First-principles data

Pt3AgCu4 (space group P2/m) by PET-OMat-S (machine-learned potential) => cell volume per atom 14 Å3/atom
B2 RuTi, ε_[111] = -1%, uniaxial by DFT-HSE06 => cell volume per atom 14 Å3/atom [lab value: unstrained RuTi (Pm-3m): volume 14.42 Å³/atom (diffraction)]